Simulation summary

Crystal, Space group, observed, Theory, Bulk modulus K [GPa]
Li3Nb3Fe2OsSn3, Imm2, -, MACE-MPA-0 (machine-learned potential), 163
epsilon-FeSi-type NiSi, -, "bulk modulus 161 GPa (powder, diamond anvil cell XRD at room temperature)", DFT-r2SCAN, 203